DFT results

- monoclinic Ni3Ga2Sn2 (space group Cm): PBE electronic DOS in a window of about ±0.2 eV centered on the Fermi energy 0.478 states/eV per atom
- cubic indium arsenide (space group F-43m), (001) plane strained biaxially by -3%: MACE-MPA-0 (machine-learned potential) cell volume per atom 29 Å³/atom [experiment: unstrained InAs (F-43m): volume 27.79 Å³/atom (diffraction)]
- hexagonal TiMoN2 (space group P-6m2): SCAN electronic DOS in a window of about ±0.2 eV centered on the Fermi energy 0.271 states/eV per atom, mean magnitude of the group velocity on the Fermi surface 2.235 10⁵ m/s
- In3GaAl2Sb6 (space group P3m1): PET-OMAD-S (machine-learned potential) cell volume per atom 32 Å³/atom
- tetragonal strontium lanthanum gallate (SrLaGaO4) (space group I4mm), (110) plane strained biaxially by +1.5%: PBEsol E_strain 4.630 meV per atom, average in-plane normal stress (+ tensile, − compressive) 3.972 GPa
- hcp Tm (space group P63/mmc), +1.5% biaxial strain in the (0001) plane: CHGNet 0.3.0 (machine-learned potential) E_strain 2.657 meV per atom, average in-plane normal stress (+ tensile, − compressive) 1.026 GPa
- rhombohedral ordered Ge0.25Si0.75 (space group R-3m): LDA Hill-averaged shear modulus GH 60.28 GPa, aggregate Young's modulus Y (VRH) 148.2 GPa, C11 179.4 GPa, C12 52.10 GPa, C13 42.88 GPa
- trigonal Al2Re (space group P-3m1): RPBE C44 34.69 GPa